First-principles data

crystal & symmetry & system & theory & atomic volume [Å³/atom] & observed \\
\hline
La2Ru6SiGe3 & P-6m2 & -1.2% biaxial strain in the (0001) plane & PBE & 17.5 & - \\
SnWO5 & Pmc21 & - & r2SCAN & 15.8 & - \\
Ba3Ti2SnO9 & Cmmm & -2.4% uniaxial strain along [100] & r2SCAN+D3(BJ)-ATM & 12.9 & - \\
TaNbP4 & Cm & +2.4% axial strain in the [100] direction & WC & 16.0 & - \\
AlCu & P4/mmm & (110) in-plane biaxial strain of +2% & PBE & 13.9 & unstrained AlCu (C2/m): volume = 14.03 Å³/atom (diffraction) \\
TiTaC2 & R-3m & - & SevenNet-0 (machine-learned potential) & 10.7 & - \\
La2Al3Pb & Pmm2 & - & PBEsol & 25.7 & - \\
Ba3HfTi2O9 & P4/mmm & - & r2SCAN & 13.4 & - \\
AlB2-type yttrium disilicide & - & - & WC & 18.7 & volume = 17.53 Å³/atom (diffraction) \\
B2 MgAu & Pm-3m & at 12 GPa & PBE & 16.2 & MgAu (Pm-3m) at ambient pressure: volume = 17.48 Å³/atom (diffraction) \\
thorium ditelluride (ThTe2) & Pnma & - & r2SCAN & 32.0 & - \\
platinum dibismuthide (PtBi2) & P-3m1 & initial space group P-3m1 & PBE & 28.6 & PtBi2 (Pa-3): volume = 25.08 Å³/atom (diffraction) \\
Mo3ReS8 & P-6m2 & -1% axial strain in the [11-20] direction & PBE+D3(BJ) & 17.0 & - \\
In3Na5O4 & Pmm2 & - & revPBE & 19.7 & - \\
PdTe2 & P-3m1 & at 6 GPa & PBEsol & 22.3 & PdTe2 (P-3m1) at ambient pressure: volume = 23.90 Å³/atom (113 K, diffraction) \\
RbAu3S2 & C2/m & -2.25% axial strain in the [010] direction & PBE & 29.3 & - \\